DFT results

According to PBE, ordered W0.5Mo0.5O2 (Cm) has a theoretical band-gap energy of 0.80 eV.
At the PBEsol level, Ta3Nb2Si4C (Imm2) shows a theoretical band-gap energy of 0.00 eV.
At the PBEsol level, a (0001) slab of SiO2 (approximately 7 Å thick) shows a theoretical band-gap energy of 3.59 eV.
Experimentally, bulk Ni3Sn4 (C2/m) has a band gap of 0 eV (metallic, no gap). At the LDA level, the (001) surface of Ni3Sn4 (C2/m) (15.0 Å film) shows a theoretical band-gap energy of 0.00 eV.
Experimentally, SnSe (alpha phase, Pnma) has a band gap of 1.4 eV (few layers, film, 6 layers, 4.2 K, scanning tunneling spectroscopy). According to HSE06@PBE, a sheet of α-SnSe (Pnma) (2 layers) has a theoretical band-gap energy of 1.28 eV.
At the HSE06@PBE level, ordered Ga0.5Al0.5N (Pmn21) shows a theoretical band-gap energy of 4.02 eV.
When BiSI (Pnma) is measured, the optical gap is 1.56 eV (light polarised E parallel to c). At the PBE level, BiSI (Pnma) shows a theoretical band-gap energy of 1.85 eV.
At the HSE06 level, a (001) slab of lead selenide (PbSe) (~9 Å thick, outermost Pb replaced by Sr) shows a theoretical band-gap energy of 1.81 eV.
At the HSE06@PBE level, ordered Na0.5Li0.5Ta0.5Nb0.5O3 (C2) (remark: doubtful: the step to a band edge, which was taken from another method's bands, may not hold here) shows a theoretical band-gap energy of 5.84 eV.
According to HSE03, the (010) facet of ruthenium palladium germanide (RuPdGe2) (Pmn21) (17.4 Å thick) has a theoretical band-gap energy of 0.00 eV.
According to HSEsol, the (11-20) facet of ordered Cd0.5Hg0.5Te (P3m1) (9.2 Å thick) has a theoretical band-gap energy of 1.77 eV.
At the HSE06@PBE level, KNaTaNbO6 (Pmmm) shows a theoretical band-gap energy of 3.72 eV.
According to HSE03, ordered Hg0.5Zn0.5Se0.5S0.5 (R3m) has a theoretical band-gap energy of 0.54 eV.
As measured, SnO (P4/nmm) has an optical gap of 4.2 eV (nanostructure, 1 layer, electron energy-loss onset). At the HSE06@PBE level, a sheet of SnO (Pbcm) (1 layer) shows a theoretical band-gap energy of 3.12 eV.
At the vdW-DF-cx level, the (10-10) surface of Pt2Al3 (P-3m1) (10.9 Å film) shows a theoretical band-gap energy of 0.00 eV.
At the PBE level, the (001) facet of TaNb2CN2 (Immm) (14.0 Å thick) shows a theoretical band-gap energy of 0.00 eV.
According to HSE06@PBE, the (11-20) facet of In2AlP2As (P3m1) (6.2 Å thick) has a theoretical band-gap energy of 1.32 eV.
According to PBEsol, ordered Sr0.5Ca0.5Hf0.5Zr0.5O3 (I-4) has a theoretical band-gap energy of 3.90 eV.
At the PBEsol level, the (11-20) facet of bismuth antimonide (BiSb3) (R3m) (4.4 Å thick) shows a theoretical band-gap energy of 0.00 eV.
At the rev-vdW-DF2 level, a two-dimensional crystal of ZrSn2S3Se3 (Cm) (2 monolayers) shows a theoretical band-gap energy of 0.15 eV.
At the HSE06 level, cadmium hafnium oxide (CdHfO3) (R32) shows a theoretical band-gap energy of 3.81 eV.
At the PBEsol level, the (10-10) facet of hafnium tantalum carbide (Hf2TaC3) (P-3m1) (8.3 Å thick) shows a theoretical band-gap energy of 0.00 eV.
According to PBE+D3(BJ), a two-dimensional crystal of In3Se2S (Cm) (2 monolayers) has a theoretical band-gap energy of 1.14 eV.
According to PBEsol+D3(BJ), a sheet of Bi3SbSe3Te3 (Pm) (2 layers) has a theoretical band-gap energy of 0.36 eV.